## AgCuNiSn [#25], under uniaxial strain of -1.5% in the [001] direction
GGA-PBE results
calculated bandgap: 0.0 eV

## In2CO [P-6m2]
GGA-PBEsol results
calculated bandgap: 0.0 eV

## Li2PtO2 [Immm]
LDA (VWN) results
calculated bandgap: 1.6 eV

## ordered Ge0.5Si0.5O2 [#65]
DFT-LDA results
calculated bandgap: 2.6 eV

## MnGe [P213]
r²SCAN results
calculated bandgap: 0.0 eV
experiment: band gap = 0 eV (a metal, no gap)

## 4H-silicon carbide, at a pressure of 15 GPa
WC results
calculated bandgap: 2.2 eV
experiment: SiC (4H polytype, P63mc) at ambient pressure: band gap = 3.26 eV

## CsCl-type LuAg
GGA-PBEsol results
calculated bandgap: 0.0 eV
experiment: band gap = 0 eV (B2 (CsCl type), a metal, no gap)

## VNbCB [#160], under uniaxial strain of +2% in the [0001] direction
r²SCAN+rVV10 results
calculated bandgap: 0.0 eV

## RuAl2 [#139], under uniaxial strain of -0.5% in the [100] direction
GGA-PBEsol results
calculated bandgap: 0.0 eV
experiment: unstrained RuAl2 (Fddd): band gap = 0.3 eV (polycrystal, 95% dense, Arrhenius fit of resistivity above 500 K)

## SrSnNbTiO6 [#216], -1.5% isotropic strain within the (001) plane
WC results
calculated bandgap: 0.0 eV

## ordered Ge0.25Si0.75O2 [#12]
HSE06@PBE results
calculated bandgap: 5.8 eV

## MgZnIn4O8 [F-43m], -3% biaxial strain in the (001) plane
HSE06@PBE results
calculated bandgap: 3.0 eV

## tin monoxide (SnO) [#31], at a pressure of 1 GPa
rVV10 results
calculated bandgap: 1.3 eV
experiment: SnO (P4/nmm) at ambient pressure: band gap = 0.7 eV

## AuCo4InS8 [#216], at a pressure of 4 GPa
HSE results
calculated bandgap: 1.5 eV

## double perovskite strontium gallium tantalate [#225]
DFT-LDA results
calculated bandgap: 3.9 eV

## ζ-niobium pentoxide
HSE results
calculated bandgap: 4.0 eV
experiment: Nb2O5 (amorphous): band gap = 3.4 eV

## trigonal lithium niobate
HSE06@PBE results
calculated bandgap: 5.4 eV
experiment: band gap = 4.0 eV (approximate)

## Hf2TiSiO8 [#119]
GGA-PBE results
calculated bandgap: 3.8 eV

## AlB3N4 [#44]
HSE06@PBE results
calculated bandgap: 4.6 eV

## Mg6ZnSe7 [#166]
GGA-PBEsol results
calculated bandgap: 1.0 eV

## ordered Ge2.5Si0.5N4 [#216]
GGA-PBEsol results
calculated bandgap: 1.9 eV

## CsRbSn2Cl6 [P4/mmm]
HSE06@PBE results
calculated bandgap: 1.5 eV

## RuNiZnSn [P4mm]
rSCAN results
calculated bandgap: 0.0 eV

## LaRhGe3 [I4mm]
optB88-vdW results
calculated bandgap: 0.0 eV
experiment: band gap = 0 eV (a metal, no gap)